Computed values

compound & symmetry & theory & V/N [Å3/atom] & experiment \\
\hline
Re$_3$Te$_2$Cl$_5$ & I-4 & r2SCAN+rVV10 & 26.0 & - \\
NaScSe2 & Fd-3m & DFT-PBE & 23.1 & - \\
CsYZn$_3$Te$_5$ & R3m & DFT-r2SCAN & 32.9 & - \\
Ti$_3$ZnC & Pm-3m & DFT-r2SCAN & 14.3 & - \\
Mg$_2$MnO$_3$ & Cmc2$_1$ & r2SCAN+U & 12.3 & - \\
Np$_3$Ru$_2$Bi & P4/mmm & DFT-PBE & 22.1 & - \\
MnVF$_4$ & Cmmm & r2SCAN+U & 12.8 & - \\
BaBiO(BO3) & P21/m & DFT-r2SCAN & 17.1 & - \\
BiTh$_3$Se$_4$Cl & Amm2 & HSEsol & 25.3 & - \\
Mn$_4$Ni$_3$CuAs$_4$ & P-43m & DFT-r2SCAN & 15.1 & - \\
chalcopyrite NaPN2 & I-42d & DFT-r2SCAN & 10.8 & volume 10.78 Å³/atom (diffraction) \\
Fe$_3$Co$_4$Al & Im-3m & DFT-r2SCAN & 11.4 & - \\
NaLa$_2$AuO$_4$ & C222 & DFT-r2SCAN & 17.4 & - \\
Cu$_6$CrO$_8$ & Fm-3m & r2SCAN+U & 12.2 & - \\
MgCd$_2$TeS$_2$ & I-4m2 & DFT-r2SCAN & 27.3 & - \\
LaMoO4 & P-1 & DFT-r2SCAN & 13.7 & - \\